We ran HSE06 on PtGeNiSi3 [Pm] and found that its computed band gap is 0.00 eV.
We ran HSE03 on Pb3WO6 [Fm-3m] and found that its computed band gap is 0.90 eV.
We ran mBEEF on Pb2CdSnTe4 [Cccm] (under uniaxial strain of -1.6% in the [100] direction) and found that its computed band gap is 0.00 eV.
When titanium monosulphide (TiS) [P-6m2] (+2.4% biaxial strain parallel to (11-20), zero out-of-plane strain) is calculated with MVS, the computed band gap is 0.00 eV.
When Ni2Si3Ge [Pn-3m] is calculated with MS-PBEl, the computed band gap is 0.00 eV.
We ran HSE06 on strontium thioaluminate (SrAl2S4) [I422] and found that its computed band gap is 4.97 eV.
When Cu2VSeS3 [Cm] is calculated with LDA+U, the computed band gap is 0.00 eV.
We ran r²SCAN+D3(BJ) on C4H3N3 [Pc] (P = 6 GPa) and found that its computed band gap is 4.26 eV.
We ran HSE06 on lithium orthotellurate (Li6TeO6) [R-3] and found that its computed band gap is 5.12 eV.
When Ca2CrRh3 [R-3m] is calculated with N12, the computed band gap is 0.00 eV.
When NbWS5 [P2_1/m] (constrained to the NbWSe5 lattice) is calculated with HSE06, the computed band gap is 0.00 eV.
When Ba2IrO4 [I4/mmm] is calculated with HSE06, the computed band gap is 0.00 eV. In the lab, Ba2IrO4 (I4/mmm) shows a band gap of 0.11 eV (film, 295 K, optical absorption edge).
When CdPb2SnS4 [C2/m] (constrained to the MgPb2SnS4 lattice) is calculated with HSE06, the computed band gap is 0.73 eV.
We ran DD-r²SCANH on CsNa2SbSe4 [I-42m] and found that its computed band gap is 3.45 eV.
We ran PBEsol on LaSm5IrSe2 [Amm2] (on the lattice of LaLu5IrSe2) and found that its computed band gap is 0.00 eV.
When InB3N2As2 [Cm] (P = 3 GPa) is calculated with vdW-DF-cx, the computed band gap is 0.00 eV.